First-principles data

crystal & space group & case & lab value & method & remark & result \\
\hline
Co2NiSe4 & Fd-3m & -3% (001) biaxial strain & - & PET-OMat-S (machine-learned potential) & - & average volume per atom 17 Å³ per atom \\
silica & Cc & - & SiO2 (phase not stated): band gap 9.0 eV (300 K) & hybrid DFT (HSE06) & - & calculated band gap 7.3 eV \\
In2PBr & P-6m2 & - & - & DFT (r2SCAN) & doubtful: it includes the strain energy of another functional's geometry & heat of formation -0.3 eV/atom \\
TiHfPb2O6 & Pmm2 & - & - & rVV10+U & - & calculated direct band gap 2.746 eV \\
cubic Laves phase lanthanum dialuminide & Fd-3m & - & C11 144 GPa & PET-OMat-S (machine-learned potential) & - & G_VRH 47.41 GPa; aggregate Young's modulus Y (VRH) 113.5 GPa; C11 139.2 GPa; C12 24.21 GPa; C44 41.67 GPa; polycrystalline Poisson's ratio ν (Hill average) 0.197 \\
B2 rubidium chloride & - & -2.4% (110) biaxial strain & unstrained RbCl (B1, Fm-3m): static permittivity 4.95 (at 0.86 MHz) & DFT-PBEsol & - & total (electronic + ionic) dielectric constant 7 \\
barium & Im-3m & - & longitudinal speed of sound 2080 m/s (295 K), transverse speed of sound 1.28 km/s, Debye temperature 111 K (calorimetric, limit T to 0 K) & PET-MAD-S 1.6 (machine-learned potential) & - & longitudinal sound speed in the polycrystalline material 2.194 km s⁻¹; speed of sound (shear waves, polycrystal) 1.343 km s⁻¹; Debye temperature Θ_D from the average sound velocity 111.0 K \\
rock-salt zinc oxide & - & +1% (001) biaxial strain & unstrained ZnO (P63mc): highest zone-centre phonon 551.7 cm⁻¹ (single crystal, 10 K, inelastic neutron scattering) & r²SCAN+D3(BJ)-ATM & without LO-TO splitting & maximum zone-center phonon frequency (no LO-TO splitting) 289 cm-1 \\
ZrSi5Ge6 & Pmm2 & - & - & DFT-PBEsol & - & average volume per atom 22 Å³ per atom \\
VTi2CN2 & C2/m & Immm ordering & - & DFT (r2SCAN) & - & D(E) averaged from about 0.4 eV below to about 0.4 eV above E_F 0.438 states/eV per atom \\
Ba2YInSe5 & Cmc21 & +1% biaxial strain in the (001) plane, other dimensions held & unstrained Ba2YInSe5 (Cmc21): band gap 2.31 eV (powder, diffuse reflectance) & HSE06@PBE & - & calculated band gap 2.0 eV \\
B2 LaAg & - & +1% (001) biaxial strain & - & PET-MAD-S 1.6 (machine-learned potential) & - & energy relative to the unstrained structure 0.110 meV per atom; mean in-plane normal stress in the tension-positive convention 0.102 GPa \\
Al10WNb & P312 & +2% (0001) biaxial strain & - & MACE-MPA-0 (machine-learned potential) & - & average volume per atom 16 Å³ per atom \\
hexagonal cesium chromium trichloride & P6_3/mmc & FM & CsCrCl3 (phase not stated): ordered moment 3.2 μB (for Cr, neutron diffraction) & DFT-PBEsol & - & D(E) averaged from about 0.2 eV below to about 0.2 eV above E_F 0.641 states/eV per atom; spin polarization near E_F 100 %; maximum spin magnetic moment on a single atom 3.443 μB \\
Al3Ga2InP6 & P31m & - & - & DFT (r2SCAN) & - & lowest zone-center optical phonon frequency (negative if imaginary) 89.16 cm-1 \\
ZnCdMg6Se8 & Cmmm & -0.5% (100) biaxial strain & - & DFT (LDA) & - & average volume per atom 20 Å³ per atom \\
MnY2Be2O7 & P-42_1m & - & - & DFT (r2SCAN) & - & magnetization M 0.2 μB per atom \\
Sn4Se3S & Pm-3m & at the lattice parameters of Pb4Se3S & - & DFT-PBE & - & longitudinal sound speed in the polycrystalline material 3.600 km s⁻¹; speed of sound (shear waves, polycrystal) 2.157 km s⁻¹; Debye temperature Θ_D from the average sound velocity 230.2 K \\
SiGe3 & P-6m2 & -1% uniaxial strain along [1-100] & - & AM05 & - & average volume per atom 22 Å³ per atom \\
β-quartz GeO2 & P6222 & at 4 GPa & - & DFT-PBEsol & - & conduction-band effective mass 0.40 m0 \\
ZnCd2F6 & Immm & - & - & DFT-PBEsol & - & conduction-band effective mass 0.37 m0 \\
B1 magnesium oxide & - & -1.5% [110] uniaxial strain & - & CHGNet 0.3.0 (machine-learned potential) & - & energy relative to the unstrained structure 1.367 meV per atom; stress along the uniaxial loading direction (positive for tension) -3.166 GPa \\
SnSiO4 & P2_1 & +1% (001) biaxial strain & - & DFT-PBE & - & conduction-band effective mass 0.63 m0 \\
niobium dioxide & C2/m & +2.4% (100) biaxial strain, out-of-plane dimension fixed & - & DFT-PBEsol & - & D(E) averaged from about 0.4 eV below to about 0.4 eV above E_F 0.312 states/eV per atom; energy relative to the unstrained structure 16.92 meV per atom; mean in-plane normal stress in the tension-positive convention 8.338 GPa \\
RuTaO4 & Cmmm & - & - & DFT-PBE & - & average volume per atom 12 Å³ per atom \\
W3TaSi8 & Pmmm & - & - & SevenNet-l3i5 (machine-learned potential) & - & heat of formation -0.4 eV/atom \\
Co4Na3Si4 & I-43m & - & - & DFT-PBE & - & magnetization M 0.0 μB per atom \\
vacancy-ordered double perovskite Rb2SeBr6 & - & - & - & DFT-PBE & - & average volume per atom 36 Å³ per atom \\
alpha-TeVO4 & P2_1/c & +1.5% [100] uniaxial strain & - & DFT-PBE & - & d_max from V to its first coordination shell 2.085 Å; ⟨ε_⊥⟩ -0.259 % \\
magnesium iodide & R-3m & +3% (0001) biaxial strain & - & HSEsol & - & calculated band gap 3.9 eV \\
GeZrTi2O8 & I-4m2 & at the lattice parameters of HfZrTi2O8 & - & DFT-PBE & - & mean nearest-neighbour distance 1.866 Å; mean distance between the germanium site and the 8 closest atoms 2.249 Å \\
Sn2Au7Rb4 & R-3m & +1.5% [0001] uniaxial strain & - & DFT (r2SCAN) & - & D(E) averaged from about 0.4 eV below to about 0.4 eV above E_F 0.241 states/eV per atom; energy relative to the unstrained structure 0.839 meV per atom; stress along the uniaxial loading direction (positive for tension) 0.587 GPa \\